DFT-HSE06 run on LiLa₂AuO₂Te₂ (#115), +1.5% biaxial strain parallel to (001) finished: volume = 22 Å³ per atom
DFT-HSE06 run on PdSn (#194) finished: volume = 20 Å³ per atom; vs experiment: PdSn (Pnma): volume 18.74 Å³/atom (diffraction)
DFT-PBEsol run on ZnO (F-43m), -2.4% uniaxial strain along [001] finished: energy relative to the unstrained cell = 1.155 meV/atom, uniaxial stress, positive in tension = -1.205 GPa
DFT-r2SCAN run on W6Al2GaC3 (Cm) finished: density of states within about 0.4 eV of the Fermi level = 0.577 states/eV per atom, highest zone-centre vibration of the computed cell = 712.6 cm⁻¹, energy of mixing from W2GaC and W2AlC in the R3m structure = 3.031 meV/atom
DFT-PBEsol run on CaSeO₄ (#31) finished: bulk modulus = 35 GPa
DFT-PBEsol run on RbK₂H₂F (#139), -0.75% biaxial strain parallel to (001) finished: static dielectric constant = 8
AM05 run on Hf2Au3Zn (P4mm) finished: density of states within about 0.2 eV of the Fermi level = 0.733 states/eV per atom
DFT-r2SCAN run on ZrAgAl (#187), under uniaxial strain of +0.75% in the [0001] direction (remark: without LO-TO splitting) finished: highest zone-center phonon = 312 cm⁻¹
DFT-r2SCAN run on Na₂InSbBr₆ (#146) finished: hole mass (harmonic mean over directions) = 0.577 m_e, highest zone-centre vibration of the computed cell = 170.8 cm⁻¹
PET-OMat-S (machine-learned potential) run on LuSF (#129) finished: volume = 15 Å³ per atom; vs experiment: LuSF (R-3m): volume 18.72 Å³/atom (diffraction)
vdW-DF-cx run on CaSnAs2 (I-42d) (remark: doubtful: it relaxed to a cell whose proportions differ from the given one's by over 8%) finished: electron effective mass = 0.11 electron masses
M06-SX run on InB₃N₄ (#215), 6 GPa finished: computed band gap = 5.1 eV